Within r2SCAN, a tetragonal GeS$_2$(1 1 0) slab [I-42d] (11.8 Å thick film) (remark: doubtful: it includes the strain energy of another functional's geometry) is found to have a γ$_{surf}$ of 0.59 J/m². A neutral vacancy on the Y sublattice in Cu$_2$Y [Imma] (24-atom host supercell, Y-rich regime) was studied in MACE-MPA-0 (machine-learned potential), where its defect formation energy equals 2.84 eV. A sheet of Sn2S3Se [Cm] (1 layer) was studied in optB86b-vdW (remark: doubtful), where its E$_{vac}$ − E$_{CBM}$ equals 5.28 eV. A 2D form of BiSbSe$_4$Sn [R3m] (layer count 1) was studied in rev-vdW-DF2, where its mean NN distance equals 2.903 Å, its separation of the outermost nuclei along the surface normal equals 10.53 Å and its lattice parameter a equals 4.132 Å. Within PBE, AsO$_8$PY$_2$ [I-4m2] is found to have a mass per unit volume of 4.409 g cm⁻³, a mean NN distance of 1.751 Å, a lattice parameter a of 7.069 Å, a lattice parameter c of 6.205 Å, an average distance between As and its 4 nearest neighbours of 1.712 Å and an average distance between P and its 4 nearest neighbours of 1.561 Å. N incorporated on the B sublattice (site 3 of 3) in hP12-B$_2$W [P6$_3$/mmc] (12.5% N doping) was studied in revTPSS, where its D(E) averaged from about 0.4 eV below to about 0.4 eV above E$_F$ equals 0.310 states/eV per atom. AlInN$_4$ScY [Cm] was studied in GLLB-SC, where its calculated E$_g$ equals 3.19 eV. Li3Cd [Fm-3m] was studied in PBEsol, where its lattice parameter a equals 6.565 Å. ordered Sn$_{0.75}$Ge$_{0.25}$SSe [P3m1] was studied in HSE06@PBE, where its calculated lowest direct bandgap equals 1.157 eV. Within r2SCAN, the (110) surface of NdB6 [Pm-3m] (8.7 Å film) (remark: doubtful: it includes the strain energy of another functional's geometry) is found to have a γ$_{surf}$ of 3.04 J/m². The (0001) surface of Mn3Ir [P63/mmc] (4.0 Å film) was studied in PBE (remark: doubtful), where its work function Φ equals 5.05 eV. AlGaInN$_3$ [P2$_1$] was studied in HSE06@PBE, where its calculated E$_g$ equals 2.87 eV. The neutral W self-interstitial in NbS$_2$Se$_2$W [P-6m2] (simulation box of 24 atoms) was studied in PBE+D3(BJ), where its D(E) averaged from about 0.4 eV below to about 0.4 eV above E$_F$ equals 0.378 states/eV per atom. Within PBEsol, a (001) slab of Si$_2$Ti (approx. thickness 11 Å, Hf instead of the outermost Ti) is found to have a D(E) averaged from about 0.2 eV below to about 0.2 eV above E$_F$ of 0.461 states/eV per atom. A neutral P-on-Al antisite (site 3 of 3) in ordered Ga$_{0.25}$Al$_{0.75}$P$_{0.5}$As$_{0.5}$ [Pm] (32-atom supercell, elemental reference states) was studied in PBE, where its defect formation energy equals 2.77 eV. Within LDA, a PbSSeSn(11-20) slab [R3m] (10.7 Å thick film) is found to have an ionization potential of 4.60 eV. orthorhombic PtSi was studied in PBE, where its cell volume per atom equals 15.4 Å³/atom. In experiments on it, the volume is 14.95 Å³/atom (diffraction). Within PBE, a neutral vacancy on the Ta sublattice in ordered Ta$_{0.25}$Nb$_{0.75}$C [P-6m2] (simulation box of 32 atoms) is found to have an avg. 1NN radial relaxation around the defect (+ outward, − inward) of 0.058 Å and a largest host-atom relaxation distance of 0.113 Å. The (100) surface of monoclinic ZrO2 [P21/c] (15.2 Å film) was studied in revPBE, where its ionization potential equals 6.90 eV. Within rVV10, a sheet of SnSb2Te4 (under +1% of biaxial strain in its plane) is found to have an E$_{vac}$ − E$_{CBM}$ of 4.47 eV. Within r2SCAN, ordered Mg$_{0.5}$Hg$_{0.25}$Zn$_{0.25}$O [Amm2] is found to have an E$_f$ of -1.83 eV per atom. Within rev-vdW-DF2, a Mo$_2$W(0 1 0) slab [Fmmm] (8.9 Å thick film) is found to have a D(E) averaged from about 0.2 eV below to about 0.2 eV above E$_F$ of 0.924 states/eV per atom. Ge substituting for B in GaAl2BAs4 [Pm] (1 in 4) was studied in PBE, where its lattice parameter a equals 6.442 Å, its lattice parameter b equals 3.956 Å, its lattice parameter c equals 6.817 Å, its ⟨d$_{NN}$⟩ (dopant site, 4-fold coordination) equals 2.581 Å and its change in cell volume per atom equals 3.425 %. an ordered Sc$_{0.5}$In$_{0.5}$N(11-20) slab [P3m1] (7.1 Å thick film) was studied in PBEsol, where its ionization potential equals 4.62 eV. Within LDA, a CaH$_2$(1 1 0) slab [Fm-3m] (17.1 Å thick film) (remark: doubtful: it includes the strain energy of another functional's geometry) is found to have a γ$_{surf}$ of 0.73 J/m². A neutral Ge-on-Sn antisite in GeSe$_6$Sn$_2$ [C2/m] (27-atom supercell, elemental reference states) was studied in PET-OMAD-S+D3(BJ) (machine-learned potential), where its defect formation energy equals 0.64 eV. Within r2SCAN, the (001) surface of S [Cmmm] (7.7 Å film) is found to have a D(E) averaged from about 0.2 eV below to about 0.2 eV above E$_F$ of 0.449 states/eV per atom. The neutral B self-interstitial in B$_6$Co$_{21}$Fe$_2$ [Fm-3m] (29-atom supercell, elemental reference states) was studied in AM05 (remark: doubtful: it includes the strain energy of another functional's geometry), where its defect formation energy equals -0.72 eV. The neutral O self-interstitial in CuFe$_2$O$_6$Sr$_3$ [P4/mmm] (simulation box of 48 atoms) was studied in PBEsol, where its D(E) averaged from about 0.4 eV below to about 0.4 eV above E$_F$ equals 0.368 states/eV per atom, its degree of spin polarisation around E$_F$ equals -59.33 % and its highest spin moment of any atom equals 3.041 Bohr magnetons. S incorporated on the C sublattice (next to 6 Zr) in C$_4$NbZr$_3$ [R-3m] (site fraction 1/16) was studied in r2SCAN, where its D(E) averaged from about 0.4 eV below to about 0.4 eV above E$_F$ equals 0.229 states/eV per atom. Within PBEsol, a Co$_2$PdPt(1 1 0) slab [Pmmm] (8.7 Å thick film) is found to have a total magnetic moment per atom of 1.15 μB per atom. Within rigid-ion Morse (force field), an ordered Sn$_{0.5}$Si$_{0.5}$O$_2$(1 0 0) slab [Pmn2$_1$] (4.4 Å thick film) is found to have a γ$_{surf}$ of 2.11 J/m².